Calculated properties

r2SCAN meta-GGA run on CrMnAs in P4/nmm, No. 129 finished: average volume per atom = 16 Å³/atom
r²SCAN+rVV10 run on Na2CuCl2F2 in I4/mmm, No. 139 finished: average volume per atom = 16 Å³/atom
r²SCAN+U run on KCo3O4 in Pmn21, No. 31 finished: average volume per atom = 13 Å³/atom
r2SCAN meta-GGA run on Dy2Pd4PbBi in P4/mmm, No. 123 finished: average volume per atom = 20 Å³/atom
r²SCAN+rVV10 run on AgBiFe2O5 in P4/mmm, No. 123 finished: average volume per atom = 13 Å³/atom
r²SCAN+rVV10 run on Tl6HgO4 in P-3m1, No. 164 finished: average volume per atom = 22 Å³/atom
r²SCAN+rVV10 run on Li11Sb2N7 in P1, No. 1 finished: average volume per atom = 10 Å³/atom
r²SCAN+rVV10 run on V2H(PO4) in I41/amd finished: average volume per atom = 11 Å³/atom
r2SCAN meta-GGA run on LiSc3Al2 in P4/nmm finished: average volume per atom = 20 Å³/atom
r²SCAN+rVV10 run on SnPO4 in C2, No. 5 finished: average volume per atom = 14 Å³/atom
r²SCAN+rVV10 run on GeSbI2 in R-3m, No. 166 finished: average volume per atom = 35 Å³/atom
r2SCAN meta-GGA run on LiMgAgSn in F-43m, No. 216 finished: average volume per atom = 19 Å³/atom
r²SCANh run on gamma-Bi2MoO6 finished: average volume per atom = 14 Å³/atom [expt.: volume 13.62 Å³/atom (diffraction)]
DFT (PBE) run on MnOF in Pnma finished: average volume per atom = 13 Å³/atom
r2SCAN meta-GGA run on V3W2Os3 in P-4m2, No. 115 finished: average volume per atom = 14 Å³/atom
r2SCAN meta-GGA run on NaB2F7 in Pc finished: average volume per atom = 14 Å³/atom
r²SCAN+U run on SrLa3ZnNiO8 in Cm, No. 8 finished: average volume per atom = 13 Å³/atom
r²SCAN+U+rVV10 run on CoO(OH) (cobalt oxyhydroxide) in R3m, No. 160 finished: average volume per atom = 8 Å³/atom [expt.: CoO(OH) (P63/mmc): volume 7.77 Å³/atom (diffraction)]
r2SCAN meta-GGA run on Gd2YbSnC in P4/mmm finished: average volume per atom = 24 Å³/atom
r2SCAN meta-GGA run on TiCoBe2Ge in I4/mmm, No. 139 finished: average volume per atom = 11 Å³/atom
r²SCAN+U run on Ni7Ti2O11 in C2/m, No. 12 finished: average volume per atom = 10 Å³/atom
r²SCAN+rVV10 run on LaPtAu in Pnma, No. 62 finished: average volume per atom = 22 Å³/atom
r2SCAN meta-GGA run on CaTa3C4 in R-3m, No. 166 finished: average volume per atom = 12 Å³/atom
r2SCAN meta-GGA run on NaBiCu2O4 in P4/nmm finished: average volume per atom = 13 Å³/atom